Computed values

Pb2AlTaO6 in Fm-3m / LDA / mh* (harmonic average over directions) 0.418 m_e
NbAgAu in P63/mmc / rVV10 / density of electronic states g(E) within roughly 0.2 eV on either side of the Fermi level 0.342 states/eV per atom
Mn3Ge in I4/mmm, -1% biaxial strain in the (100) plane / PBEsol+DMFT (remark: not the ground state) / largest screened d-shell local moment in the paramagnetic phase 1.999 Bohr magnetons / largest instantaneous d-electron local moment 2.613 Bohr magnetons
YWN3 in Pm / GGA-PBEsol / min. optical phonon freq. at Γ (imag. as negative) 143.5 1/cm
lithium gallate in I41/amd / r²SCAN (remark: doubtful: two programs disagree under PBEsol) / c-axis lattice thermal conductivity at 300 K 8.678 W/m-K; vs measured: LiGaO2 (Pna21): thermal conductivity = 17 W/(m K) (single crystal, 295 K, 3-omega)
YHfPt4Ga2 in P-6m2 / LDA / mean atomic volume 17.2 Å^3/atom
TlGaAl3As5 in Imm2 / GGA-PBEsol / ΔEf -0.27 eV atom⁻¹
chalcopyrite copper indium diselenide in I-42d / M05 / calculated band gap Eg 1.68 eV; vs measured: band gap = 1.02 eV (chalcopyrite)
Ba3HfZrSnO9 in P3m1 / GGA-PBEsol (remark: without LO-TO splitting) / top zone-centre optical mode 786 1/cm
MgHg2BeTe4 in P-4m2 / GGA-PBEsol (remark: without LO-TO splitting) / top zone-centre optical mode 417 1/cm
NiAl4Sn in P4/mmm / LDA / density of electronic states g(E) within roughly 0.2 eV on either side of the Fermi level 0.317 states/eV per atom
ordered W0.375Mo0.625 in P4mm, on the lattice of Ta3Mo5 / HSEsol+SOC (remark: doubtful) / density of electronic states g(E) within roughly 0.2 eV on either side of the Fermi level 0.385 states/eV per atom
NaLiBe2Sb2 in P-3m1, +2.4% uniaxial strain along [11-20] / r²SCAN / longitudinal stress in uniaxial tension (+) or compression (−) 2.232 GPa
KRbZrClI3Br2 in P1 / HSE / mean atomic volume 40.5 Å^3/atom
Zn2Hg2SSe2Te in Pmm2 / LDA / ΔEf -0.41 eV atom⁻¹
RbCdP in P63/mmc / r²SCAN / mh* (harmonic average over directions) 0.130 m_e
zircon lutetium orthovanadate, +2.4% uniaxial strain along [001] / GGA-PBEsol / mean atomic volume 12.8 Å^3/atom; vs measured: unstrained LuVO4 (I41/amd): volume = 12.80 Å³/atom (298 K, diffraction)
TaPt in P4/nmm, +3% biaxial strain in the (100) plane / r²SCAN / c-axis lattice parameter 6.149 angstrom / ρ 18.36 g/cc / mean nearest-neighbor separation 2.695 angstrom / minimum first-shell distance around Ta 2.695 angstrom / distance from tantalum to the furthest atom in its first coordination sphere 3.446 angstrom / ε⊥ (normal to the (100) plane) -4.011 %
TaVMo2 in Cmmm / optPBE-vdW / mean atomic volume 15.9 Å^3/atom
AgPbBr3 in P1 / GGA-PBEsol / calculated band gap Eg 2.15 eV
KRbCa2AsSb in P4mm / LDA / me* 0.21 m_e
Na3BiS4 in I-42m / r2SCAN+SOC / mean atomic volume 29.7 Å^3/atom
Sc2PdZn in Immm / r²SCAN / calculated band gap Eg 0.00 eV
RbLiHgF6 in P312 / r²SCAN / mean atomic volume 17.3 Å^3/atom
Hf2Pb in I4/mcm / LDA / mean atomic volume 22.0 Å^3/atom
Sr2Sc2InGa in Imma / HSEsol / calculated band gap Eg 0.17 eV
Hf2ZnNi3Al2 in P-4m2 / GGA-PBEsol / compression modulus 159 GPa
Sc3Rh2Ag in P4/mmm / GGA-PBEsol / mean atomic volume 17.3 Å^3/atom
Sr2NiAl in R3m / r²SCAN / calculated band gap Eg 0.00 eV
Ga3NP2 in Imm2, +1.6% biaxial strain in the (001) plane, other dimensions held / HSE / calculated lowest direct bandgap 1.133 eV
MgZn2O3 in I-4m2, at 4 GPa / r²SCAN / isotropic average of the lattice thermal conductivity tensor at 300 K 33.73 W/m-K / lattice contribution to the thermal conductivity normal to the c axis at 300 K 37.23 W/m-K / lattice thermal conductivity (κxx + κyy + κzz)/3 at 300 K with one isotope per element 36.72 W/m-K
Rh2ZnSi in P4/mmm / MACE-MPA-0 (machine-learned potential) / mean atomic volume 13.3 Å^3/atom